Computed values

formula  symmetry  system  method  remark  calculated band gap [eV]  lab value
Ag1 Rh1 Te2  R-3m  -  HSE12s  doubtful  0.2  -
Hf2 Se4 Sn1 Te2  P3m1  keeping the Hf2TiSe4Te2 lattice  r²SCAN  -  0.0  -
CuAu3Sn4Sb4  P-43m  -  HSE  -  0.0  -
As3 Hg1 Mg1 P1 Sn2  P1  +0.75% equibiaxial strain in (001)  HSE  -  0.6  -
ordered Ge0.2Si0.8  C2/m  -  HSE  -  1.1  Ge0.2Si0.8 (alloy, amorphous): optical gap 1.62 eV (film, hydrogenated (a-Si1-xGex:H), glow discharge)
ordered Mg0.2Hg0.8O  I-4  -  ωB97X  -  4.5  -
MgHgS2  R-3m  +0.5% biaxial strain in the (0001) plane  DD-RSH-CAM  -  3.0  -
Ca1 Sn1 Te2  P4/mmm  -1.5% equibiaxial strain in (001)  revTPSS  -  0.3  -
F2 Fr1 K1  R-3m  -1.2% equibiaxial strain in (0001)  CAM-B3LYP  -  10.0  -
CsMgI3  P63/mmc  -  B3LYP  -  4.7  band gap 4.8 eV (CsNiCl3 type, approximate value)
Cu5 Nb1  F-43m  keeping the ZrCu5 lattice  WC  -  0.0  -
Cl2 O2 Sr2 Zn1  I4/mmm  -  HSE  -  3.4  band gap 3.66 eV (powder, 295 K, diffuse reflectance)